Simulation summary

Tl6MoO12 (space group No. 148) was studied in HSE06, where its theoretical energy band gap equals 1.46 eV.
Within r2SCAN, BaZnGe (space group No. 194) is found to have an electronic DOS in a window of about ±0.2 eV centered on the Fermi energy of 0.194 states/eV per atom.
Within GAM, In2B2PSb3 (space group R3m) is found to have an electronic DOS in a window of about ±0.2 eV centered on the Fermi energy of 0.200 states/eV per atom.
MgHgZnSe3 (space group No. 8) was studied in r2SCAN, where its formation energy per atom equals -0.84 eV/atom.
Within LDA, Rb2In2PbSn (space group P4mm) is found to have a formation energy per atom of -0.30 eV/atom.
Within r2SCAN, TiWIr6 (space group P4/mmm) is found to have a formation energy per atom of -0.60 eV/atom.
TiRh2Al (space group No. 225) was studied in LDA, where its theoretical energy band gap equals 0.00 eV.
NaH2N (space group C2) was studied in RPA@r2SCAN (remark: doubtful: it includes the strain energy of another functional's geometry), where its formation energy per atom equals -0.34 eV/atom. Experimentally, NaH2N (Fddd) has a formation enthalpy of -118.8 kJ/mol, or -0.3078 eV/atom (298 K).
Mg4LaZn3 (space group No. 123) was studied in PBEsol, where its formation energy per atom equals -0.12 eV/atom.
CdAgRhH6 (space group F-43m) was studied in PBEsol, where its V/N equals 8.7 Å3/atom.
Sr6SnSiO2 (space group No. 225) was studied in PBEsol+D3(BJ), where its elastic-constant Debye temperature T_D equals 351.8 K.
Within PBEsol, SrCaPt2Mg (space group No. 44) is found to have a bulk elastic modulus of 70 GPa.
Sr2MnZnO2Se2 (space group No. 8) was studied in HSE06, where its formation energy per atom equals -1.97 eV/atom.
In3Al3NP5 (space group No. 156) (+0.5% axial strain in the [1-100] direction) was studied in r2SCAN, where its lowest optical-branch frequency at the BZ center (negative for an imaginary mode) equals 39.64 cm^-1.
Within HSE06, Nb2VW (space group Fm-3m) is found to have a theoretical energy band gap of 0.00 eV.
Ag2PbCl4 (space group No. 12) was studied in WC, where its lowest optical-branch frequency at the BZ center (negative for an imaginary mode) equals 21.58 cm^-1.
CsAuSe3 (space group C2/c) was studied in vdW-DF-cx (remark: doubtful: it includes the strain energy of another functional's geometry), where its formation energy per atom equals -0.46 eV/atom.
Hg3SeTe2 (space group No. 119) (-2.25% axial strain in the [100] direction) was studied in BEEF-vdW, where its V/N equals 35.9 Å3/atom.
Within SevenNet-0 (machine-learned potential), Cs2MgH4 (space group No. 139) is found to have a V/N of 20.4 Å3/atom. Measurements on Cs2MgH4 (Pnma) find a volume of 23.59 Å³/atom (diffraction).
Ga5PAsSb3 (space group No. 160) (biaxially strained by -0.8% in the (10-10) plane) was studied in r2SCAN, where its V/N equals 25.6 Å3/atom.
Sn6Si3Ge (space group No. 160) was studied in r2SCAN (remark: without LO-TO splitting), where its ω_max(Γ) equals 362 cm^-1.
Ba5La (space group No. 123) was studied in HSE06 (remark: doubtful: it relaxed to a cell whose proportions differ from the given one's by over 8%), where its V/N equals 61.9 Å3/atom.
In4BAs4Sb (space group No. 160) was studied in OFR2, where its electronic DOS in a window of about ±0.2 eV centered on the Fermi energy equals 0.073 states/eV per atom.
Within SevenNet-l3i5 (machine-learned potential), BaV2PdO8 (space group P-3) (remark: without LO-TO splitting) is found to have an ω_max(Γ) of 865 cm^-1.
Within WC, Nb4TiMo3 (space group No. 123) is found to have an electronic DOS in a window of about ±0.2 eV centered on the Fermi energy of 1.042 states/eV per atom.
Ti4C2SbAs (space group No. 187) (lattice parameters set to Sc4C2SbAs values) was studied in HSE06, where its electronic DOS in a window of about ±0.2 eV centered on the Fermi energy equals 0.437 states/eV per atom.
HfVSe2Te2 (space group No. 10) (lattice parameters set to HfZrSe2Te2 values) was studied in HSE06+D3(BJ), where its electronic DOS in a window of about ±0.2 eV centered on the Fermi energy equals 0.258 states/eV per atom, its spin polarization P close to the Fermi level equals 32.60 % and its largest single-site spin moment (m_max) equals 1.899 μ_B.
CsCdP (space group No. 194) was studied in B3LYP, where its theoretical energy band gap equals 1.23 eV.
Within LAK, ZrN (space group No. 189) (lattice parameters set to ZrO values) is found to have an electronic DOS in a window of about ±0.2 eV centered on the Fermi energy of 0.430 states/eV per atom.
Sc2InAl3N6 (space group No. 164) was studied in PBEsol, where its directionally averaged long-wavelength refractive index equals 2.791.
Zr2InN (space group No. 166) was studied in r2SCAN, where its formation energy per atom equals -1.19 eV/atom.
GeBiF5 (space group No. 15) was studied in r2SCAN (remark: without LO-TO splitting), where its ω_max(Γ) equals 509 cm^-1.